{"formula": "rock-salt NbC", "sg": "Fm-3m", "experimental value": "volume = 11.16 Å³/atom (diffraction)", "xc": "r²SCAN+rVV10", "V/N [Å³/atom]": 11.4}
{"formula": "LiVS2", "sg": "No. 12", "xc": "DFT-PBEsol", "formation energy from the elements [eV atom⁻¹]": -1.17}
{"formula": "Ga2AlInAsP3", "sg": "Cm", "xc": "DFT-PBEsol", "formation energy from the elements [eV atom⁻¹]": -0.36}
{"formula": "AlPb2TaO6", "sg": "No. 25", "case": "keeping the ScPb2TaO6 lattice", "xc": "DFT-r2SCAN", "conduction-band effective mass [m0]": 0.77}
{"formula": "Cu3Te2Se", "sg": "No. 187", "xc": "DFT-PBE", "near-Fermi-level density of states (DOS, window half-width ≈ 0.4 eV) [states/eV per atom]": 0.419}
{"formula": "HgS", "sg": "No. 186", "case": "+2.25% (0001) biaxial strain", "experimental value": "unstrained HgS (F-43m): volume = 25.05 Å³/atom (diffraction)", "xc": "Stillinger-Weber (force field)", "V/N [Å³/atom]": 25.7}
{"formula": "Sb3AsSe3", "sg": "No. 160", "xc": "PET-MAD-S 1.6 (machine-learned potential)", "remark": "without LO-TO splitting", "maximum zone-center phonon frequency (no LO-TO splitting) [cm^-1]": 243}
{"formula": "BaTiO3", "sg": "No. 38", "experimental value": "volume = 12.87 Å³/atom (diffraction)", "xc": "DFT (LDA)", "V/N [Å³/atom]": 12.4}